Simulation summary

compound & symmetry & system & functional & remark & result & experiment \\
\hline
Zr$_{6}$GaBi$_{2}$ & P$\bar{6}$2m & neutral Bi vacancy, 27-atom cell & GGA-PBEsol & - & DOS within ~0.4 eV of E$_{F}$ 0.732 states/eV per atom & - \\
Ir2ZnGa & P4/mmm & neutral Ga-on-Zn antisite, 32-atom cell & GGA-PBEsol & - & DOS within ~0.4 eV of E$_{F}$ 0.254 states/eV per atom & - \\
InGa2B2As5 & Cm & neutral As vacancy (site 1 of 5), 30-atom cell, from the pure elements & r²SCAN & - & E$_{form}$ 0.50 eV & - \\
AuInBi & P6$_{3}$mc & - & GGA-PBEsol & without LO-TO splitting & highest Γ-point phonon frequency 125 cm-1 & - \\
Zr5Pb3S & P63/mcm & P substituting for S, 1 in 4 & PET-OMat-S (machine-learned potential) & - & substitution energy E$_{sub}$ 0.33 eV & - \\
VPt$_{8}$ & - & (110) slab, about 12 Å thick, with Au for the outermost Pt & HSE & - & calculated energy band gap 0.00 eV & - \\
Ag2Si4Bi5As & P1 & - & GGA-PBEsol & - & enthalpy of mixing ΔH$_{mix}$ from the Cc end members AgSi$_{2}$As$_{3}$ and AgSi$_{2}$Bi$_{3}$ 10.54 meV atom⁻¹ & - \\
Au$_{9}$Ag$_{2}$Sn & P4/mmm & neutral Sn antisite on the Ag site, 24-atom cell & GGA-PBEsol & - & DOS within ~0.4 eV of E$_{F}$ 0.338 states/eV per atom & - \\
Ru5CoAl6 & P4/mmm & neutral Ru vacancy (site 1 of 3), 24-atom cell & MS0 & - & DOS within ~0.4 eV of E$_{F}$ 0.667 states/eV per atom & - \\
Ti2S3 & P-31c & neutral Ti vacancy (site 2 of 3), 40-atom cell & HSEsol & - & DOS within ~0.4 eV of E$_{F}$ 0.364 states/eV per atom & - \\
V$_{2}$CrCo & P4/mmm & - & BEEF-vdW & - & magnetic moment 0.25 μB per atom & - \\
SrMgZn$_{2}$Ge$_{2}$ & P$\bar{3}$m1 & (11$\bar{2}$0) surface plane, 8.6 Å film & PET-OMat-S (machine-learned potential) & - & γ$_{surf}$ 0.52 J/m2 & - \\
BiNbO$_{4}$ & I4$_{1}$/a & (101) surface plane, 9.6 Å film & MACE-MPA-0 (machine-learned potential) & - & γ$_{surf}$ 0.45 J/m2 & - \\
Y$_{2}$Au$_{2}$Pb & P4$_{2}$/mnm & Sn on the Pb site, 1 in 8 & HSE & - & DOS within ~0.4 eV of E$_{F}$ 0.364 states/eV per atom & - \\
Sr$_{2}$RhGa & R3m & Sn on the Ga site, 1 in 7 & r²SCAN & - & lattice parameter a 4.334 angstrom; c-axis lattice parameter 24.64 angstrom; average distance from the dopant site to its 3 nearest neighbors 2.642 angstrom; volumetric strain based on volume per atom 1.115 % & - \\
LaTa$_{2}$Fe$_{3}$ & P4/mmm & (110) surface plane, 4.3 Å film & AM05 & - & calculated energy band gap 0.00 eV & - \\
Nb$_{5}$W$_{3}$ & Cmmm & - & r²SCAN & - & volume per atom 17.0 Å3/atom & - \\
Ca$_{2}$Cu$_{2}$PAs & P$\bar{6}$m2 & neutral P vacancy, 24-atom cell & HSE & doubtful & DOS within ~0.4 eV of E$_{F}$ 0.198 states/eV per atom & - \\
Ga$_{2}$S$_{2}$Te & I4$_{1}$md & P on the S site, 1 in 12 & HSE12s & doubtful & calculated largest gap near E$_{F}$ 2.615 eV; net spin magnetization integrated over the cell 0.000 Bohr magnetons; highest spin moment of any atom 0.002 Bohr magnetons & - \\
Mg2Zr4CN & P-3m1 & neutral Mg interstitial, 32-atom cell, from the pure elements & HSE & doubtful: it includes the strain energy of another functional's geometry & E$_{form}$ 1.28 eV & - \\
Co$_{2}$PtNi$_{2}$ & C2/m & (001) surface plane, 8.1 Å film & HSEsol & doubtful: it includes the strain energy of another functional's geometry & γ$_{surf}$ 1.98 J/m2 & - \\
Hf$_{3}$ZrCo$_{4}$Ni$_{4}$Zn$_{4}$ & P$\bar{4}$3m & - & MS-B86bl & - & DOS within ~0.4 eV of E$_{F}$ 0.694 states/eV per atom & - \\
Mg$_{4}$TiPt$_{5}$ & P4/mmm & (110) surface plane, 4.1 Å film & r2SCAN+SOC & doubtful: it includes the strain energy of another functional's geometry & γ$_{surf}$ 1.54 J/m2 & - \\
MnN & I4/mmm & Au substituting for Mn, 1 in 16 & GGA-PBEsol & - & lattice parameter a 2.938 angstrom; c-axis lattice parameter 4.078 angstrom; average distance from the dopant site to its 6 nearest neighbors 2.208 angstrom; volumetric strain based on volume per atom 3.403 % & - \\
Ru$_{2}$Ni$_{2}$Cu$_{3}$ & R3m & Ag on the Ru site (next to 6 Cu and 6 Ru), 25% Ag & r²SCAN & - & lattice parameter a 2.598 angstrom; c-axis lattice parameter 43.73 angstrom; average distance from the dopant site to its 12 nearest neighbors 2.680 angstrom; volumetric strain based on volume per atom 1.911 % & - \\
Mg$_{3}$S$_{2}$Se & Cc & (010) surface plane, 12.2 Å film & HISS & - & calculated smallest valence-to-conduction band gap at the same k-point 4.501 eV & - \\
RhPt & I4$_{1}$/amd & neutral Pt vacancy, 32-atom cell, Pt-rich & rev-vdW-DF2 & doubtful: it includes the strain energy of another functional's geometry & E$_{form}$ 1.52 eV & - \\
Zr$_{5}$Te$_{4}$ & I4/m & Co on the Zr site (12-fold site), 1 in 15 & GGA-PBEsol & - & DOS within ~0.4 eV of E$_{F}$ 0.619 states/eV per atom; spin polarization near the Fermi level -9.79 %; net spin magnetization integrated over the cell 1.681 Bohr magnetons; highest spin moment of any atom 1.532 Bohr magnetons & - \\
LaCrSe3 & Pnma & (010) surface, 5.9 Å film & GGA-PBEsol & - & magnetic moment 0.60 μB per atom & - \\
PuZn$_{2}$ & Fd$\bar{3}$m & - & SevenNet-0 (machine-learned potential) & - & volume per atom 19.2 Å3/atom & volume = 19.47 Å³/atom (diffraction) \\
BaAuBiSe$_{3}$ & P2$_{1}$/m & - & PET-OMAD-S (machine-learned potential) & - & volume per atom 28.6 Å3/atom & - \\
LaInZnTe3 & Cmcm & Bi on the Zn site, 1 in 6 & HSE & - & calculated electronic gap between occupied and empty levels 0.000 eV & - \\